First-principles data

BaSrCuGe (space group R3m), (11-20) surface, 10.8 Å film by HSE06 hybrid DFT -> mean density of states in a window of roughly ±0.2 eV centred on EF 0.411 states/eV per atom
TiCoNi2Al4 (space group P4/mmm), Hf substituting for Ti, 1 in 4 by r2SCAN+SOC -> ΔE_sub 0.45 eV
Ba2YOsO6 (space group Fm-3m) by r2SCAN meta-GGA (remark: not the ground state) -> cell parameter a 8.376 angstrom [observed: a = 8.356 Å (295 K, powder X-ray diffraction)]
PtPdNi2 (space group R-3m) by EAM (force field) -> VRH shear modulus G 55.68 GPa, polycrystalline Young's modulus (Hill) 151.6 GPa, elastic stiffness c11 263.4 GPa, elastic stiffness c12 141.6 GPa, elastic stiffness c13 135.4 GPa, elastic stiffness c33 284.1 GPa